1. ZnFe2W in P4/mmm, #123: PBEsol+SOC density of electronic states g(E) within roughly 0.2 eV on either side of the Fermi level 0.976 states/eV per atom, max. atomic spin moment ms 1.380 μB, largest single-atom μ_orb (magnitude) 0.082 μB
2. PtSTe in F-43m, #216: PBEsol isotropic shear modulus μ (Hill approximation) 22.17 GPa, E_VRH 57.35 GPa, C11 66.34 GPa, C12 36.29 GPa, C44 28.77 GPa
3. TaC in P6_3/mmc, #194: LDA enthalpy of formation -0.50 eV per atom [lab value: TaC (Fm-3m): formation enthalpy -144.1 kJ/mol (compiled thermochemical value)]
4. Sn2CuMg in Cmcm, #63: PET-OMat-S (machine-learned potential) enthalpy of formation -0.03 eV per atom
5. NiAs-type MgTe, +4.5% biaxial (0001) strain at constant perpendicular cell length: LDA (VWN) hole effective mass mh* harmonically averaged over directions 0.209 m_0
6. Ga2BeTe4 in I-4, #82, +1% (001) biaxial strain: PBEsol+D3(BJ) average electron effective mass 0.48 m_0
7. Ta2TiZrN4 in Pmm2, #25, -2% (001) biaxial strain: r2SCAN lattice constant a 2.946 Å, b lattice parameter 5.352 Å, cell length c 5.295 Å, ρ 11.08 g/cm^3, average nearest-neighbor distance 2.164 Å, shortest bond length from Ti to its first coordination sphere 2.158 Å
8. SnLi2F6 in P321, #150, +2% (10-10) biaxial strain: MACE-MPA-0 (machine-learned potential) elastic strain energy 1.446 meV/atom, avg. in-plane stress (+ = tension) 0.587 GPa